Task: estimate the DFT-PBEsol result for NbAl2 intermetallic in I4/mmm, #139 (at 3 GPa).
Answer: cell volume per atom 15.8 Å³/atom

Q: What does PET-MAD-S 1.6 (machine-learned potential) give for SeTe2Zn3 in P-3m1, #164?
A: The cell volume per atom is 21.9 Å³/atom.

Task: estimate the DFT-PBE result for BeCu3O4 (beryllium copper oxide) in Cm, #8.
Answer: cell volume per atom 10.2 Å³/atom

Task: estimate the DFT-PBEsol result for LiYAgP2 in Pmmm.
Answer: cell volume per atom 16.7 Å³/atom

Q: What does PW91 give for CdZnS2 in P-4m2?
A: The cell volume per atom is 23.0 Å³/atom.

Q: What does MACE-MPA-0 (machine-learned potential) give for CrH2 (chromium dihydride) in Fm-3m, #225 (remark: not the ground state)?
A: The cell volume per atom is 5.8 Å³/atom.

Task: estimate the MACE-MPA-0 (machine-learned potential) result for Hf2ZrTi3N6 (hafnium zirconium titanium nitride) in Cm, #8 (+2% biaxial strain in the (001) plane).
Answer: cell volume per atom 11.2 Å³/atom

Task: estimate the GFN1-xTB (tight binding) result for Al4As3Sb in Amm2, #38.
Answer: cell volume per atom 22.6 Å³/atom

As measured, CsPbBr3 (Pm-3m) has a volume of 40.45 Å³/atom (diffraction).
Task: estimate the DFT-r2SCAN result for cubic cesium lead bromide in Pm-3m, #221.
Answer: cell volume per atom 42.0 Å³/atom

Q: What does DFT-r2SCAN give for In4P2AsSb in Pm (+0.75% uniaxial strain along [001])?
A: The cell volume per atom is 28.8 Å³/atom.

Task: estimate the DFT-PBE result for CO6Si2 in C222, #21 (at 12 GPa).
Answer: cell volume per atom 11.1 Å³/atom

Q: What does DFT-PBE give for CdGeN2 (cadmium germanium nitride) in R3m, #160 (-1% biaxial strain in the (0001) plane)?
A: The cell volume per atom is 13.9 Å³/atom.

Q: What does rigid-ion Morse (force field) give for GeO8Sn3 in C2/m, #12 (-1.5% uniaxial strain along [100])?
A: The cell volume per atom is 11.2 Å³/atom.

Task: estimate the DFT-PBE result for Pd3In3Sn2 intermetallic in R3m, #160.
Answer: cell volume per atom 22.5 Å³/atom

Task: estimate the DFT-PBEsol result for LaO6RbSrW in F-43m, #216.
Answer: cell volume per atom 15.6 Å³/atom

Q: What does DFT-PBE give for PtPd2NiSi4 (platinum palladium nickel silicide) in Pm, #6 (-0.75% biaxial strain in the (001) plane)?
A: The cell volume per atom is 14.4 Å³/atom.